DFT results

We ran r²SCAN on La₅Sn₃I (#193) and found that its a is 9.789 Å, its length of lattice vector c is 7.155 Å, its crystallographic density D_x is 6.586 g/cc, its ⟨d_NN⟩ is 3.332 Å and its average nearest-neighbor distance around I (CN = 8) is 3.328 Å. Experimentally, it has a = 9.673, c = 6.987 Å.
When Sn₂PbTe₃ (#12) is calculated with r²SCAN, the a is 7.864 Å, the unit-cell edge length b is 4.543 Å, the length of lattice vector c is 11.14 Å, the crystallographic density D_x is 6.903 g/cc, the ⟨d_NN⟩ is 3.201 Å and the average nearest-neighbor distance around Pb (CN = 6) is 3.259 Å.
We ran PBE on Al substituting for Si (5-fold site) in SrHg2Si2 (Imm2) (under -1.2% of biaxial strain in the (001) plane (on the ordered crystal's own axes), 7.14% Al) and found that its a is 4.013 Å, its unit-cell edge length b is 5.168 Å, its length of lattice vector c is 11.42 Å, its average bond length at the dopant site (5 nearest neighbors) is 2.637 Å and its change in cell volume per atom is 0.663 %.
We ran PBE on D011 NiAl₃ and found that its a is 6.595 Å, its unit-cell edge length b is 7.410 Å, its length of lattice vector c is 4.821 Å, its crystallographic density D_x is 3.937 g/cc, its ⟨d_NN⟩ is 2.448 Å and its minimum atomic pair distance r_min is 2.446 Å. In experiments on it, a = 6.61 Å (ε, oP16, on the paper's own axes) and the density is 4 g/cm³.
We ran PBE on S-MgCuAl₂ and found that its a is 4.028 Å, its unit-cell edge length b is 9.299 Å and its length of lattice vector c is 7.104 Å. When it is measured, a = 4.012, b = 9.265, c = 7.124 Å (diffraction, on the paper's own axes).
We ran PBEsol on a (0001) film of Al2O3 (about 9 Å thick) and found that its a is 4.780 Å, its ⟨d_NN⟩ is 1.798 Å and its height difference Δz between the highest and lowest atoms is 6.678 Å.
We ran PBEsol on YTaO₄ (#4) and found that its a is 5.134 Å, its unit-cell edge length b is 5.180 Å, its length of lattice vector c is 5.338 Å, its crystallographic density D_x is 7.880 g/cc, its ⟨d_NN⟩ is 2.036 Å and its cell angle beta (conventional cell) is 97.61 deg. As measured, YTaO4 (phase not stated) has a density of 7.5 g/cm³ (Nb-activated phosphor).
When a cadmium substitutional on calcium in cubic perovskite CsCaCl₃ (1 out of 7) is calculated with LDA, the a is 5.226 Å, the average bond length at the dopant site (6 nearest neighbors) is 2.564 Å and the change in cell volume per atom is -1.061 %.
When BaAg2SnSe4 (I222) is calculated with PBE, the a is 7.146 Å, the unit-cell edge length b is 7.711 Å and the length of lattice vector c is 8.572 Å. When BaAg2SnSe4 (I222) is measured, a = 7.116, b = 7.499, c = 8.337 Å (on the paper's own axes).
We ran r²SCAN on monoclinic wolframite ScNbO₄ and found that its a is 4.828 Å, its unit-cell edge length b is 5.695 Å, its length of lattice vector c is 5.101 Å, its crystallographic density D_x is 4.781 g/cc, its ⟨d_NN⟩ is 1.944 Å and its cell angle beta (conventional cell) is 91.13 deg.
We ran PBE on orthorhombic NiGe (Pnma) and found that its a is 5.391 Å, its unit-cell edge length b is 3.482 Å, its length of lattice vector c is 5.836 Å, its crystallographic density D_x is 7.963 g/cc, its ⟨d_NN⟩ is 2.352 Å and its minimum atomic pair distance r_min is 2.352 Å. In the lab, it shows a = 5.4, b = 3.45, c = 5.85 Å (powder, X-ray diffraction, on the paper's own axes).
We ran PBEsol on Cd₃SSe₂ (#164) and found that its a is 3.929 Å and its length of lattice vector c is 9.644 Å.
When MgIn3 (Pm-3m) is calculated with PBE, the a is 4.661 Å. Experiment gives it a = 4.6 Å (L1_2 (AuCu3 type)).
When a phosphorus substitutional on nitrogen in a sheet of ZrNBr (1 out of 8) is calculated with LDA, the a is 3.545 Å, the unit-cell edge length b is 4.258 Å, the height difference Δz between the highest and lowest atoms is 5.914 Å, the average bond length at the dopant site (4 nearest neighbors) is 2.493 Å and the ΔA_atom/A_atom is 4.020 %.
We ran r²SCAN on a selenium substitutional on fluorine in strontiofluorite (SrF₂) (1 out of 16) and found that its a is 5.950 Å, its average bond length at the dopant site (4 nearest neighbors) is 2.779 Å and its change in cell volume per atom is 8.136 %.
We ran PBE+D3(BJ) on In₃GaTeSe₃ (#8) and found that its a is 16.88 Å, its unit-cell edge length b is 4.028 Å, its length of lattice vector c is 6.992 Å, its crystallographic density D_x is 5.499 g/cc, its ⟨d_NN⟩ is 2.623 Å and its cell angle beta (conventional cell) is 98.47 deg.
When PtPdRu₂Si₄ (#6) is calculated with PBE, the a is 5.612 Å, the unit-cell edge length b is 3.159 Å, the length of lattice vector c is 6.438 Å and the cell angle beta (conventional cell) is 90.11 deg.
When NiO (Fm-3m) is calculated with PBE, the a is 4.213 Å, the crystallographic density D_x is 6.635 g/cc, the ⟨d_NN⟩ is 2.106 Å and the average nearest-neighbor distance around Ni (CN = 6) is 2.106 Å. Measurements on it find a = 4.177 Å (fcc) and a density of 6.7 g/cm³ (approximate).
We ran PBE on a lead substitutional on gallium in ScIn₂GaO₆ (#146) (1 out of 4) and found that its a is 5.452 Å, its length of lattice vector c is 14.57 Å, its average bond length at the dopant site (6 nearest neighbors) is 2.324 Å and its change in cell volume per atom is 3.481 %.
We ran rev-vdW-DF2 on an iodine substitutional on tellurium (site 2 of 3) in WMoSeTe₃ (#156) (1 out of 12) and found that its a is 3.474 Å, its length of lattice vector c is 13.78 Å, its average bond length at the dopant site (3 nearest neighbors) is 2.766 Å and its change in cell volume per atom is -0.355 %.
We ran PBE on a palladium substitutional on copper in RbCuHfN₂ (#115) (1 out of 6) and found that its a is 3.801 Å, its length of lattice vector c is 6.647 Å, its average bond length at the dopant site (4 nearest neighbors) is 2.263 Å and its change in cell volume per atom is 1.952 %.
When HgZnTe₂ (#156) is calculated with PBE, the a is 4.524 Å, the length of lattice vector c is 7.471 Å, the crystallographic density D_x is 6.534 g/cc, the ⟨d_NN⟩ is 2.736 Å and the minimum atomic pair distance r_min is 2.684 Å.
When an antimony substitutional on silicon (4-fold site) in ZrNiGeSi (#6) (12.5% Sb-doped) is calculated with PBEsol, the a is 6.123 Å, the unit-cell edge length b is 3.022 Å, the length of lattice vector c is 6.798 Å, the average bond length at the dopant site (4 nearest neighbors) is 2.555 Å and the change in cell volume per atom is 2.143 %.
We ran PBE+D3(BJ) on MgPb₃I₈ (#10) and found that its a is 6.933 Å, its unit-cell edge length b is 4.407 Å, its length of lattice vector c is 15.64 Å, its crystallographic density D_x is 5.772 g/cc, its ⟨d_NN⟩ is 3.102 Å and its cell angle beta (conventional cell) is 90.98 deg.